HSE gives MnTi3Ta2 (space group R-3m) (remark: without LO-TO splitting) a highest phonon wavenumber at q = 0 (without LO–TO splitting) of 350 cm^-1. HISS predicts that InScAlN3 (space group P2/m) has a calculated smallest direct gap of 3.662 eV. HSEsol gives CoPt (space group Pmma) a density of states within about 0.2 eV of the Fermi energy of 0.385 states/eV per atom, an electron spin polarization in an energy window around EF of -43.81 % and a maximum local spin moment of 2.413 μ_B. Experimentally, CoPt (P4/mmm) has an ordered moment of 1.7 μB (powder, for Co, neutron diffraction). HSE gives TlNaCdO2 (space group C2/m) a ΔEf of -0.88 eV per atom.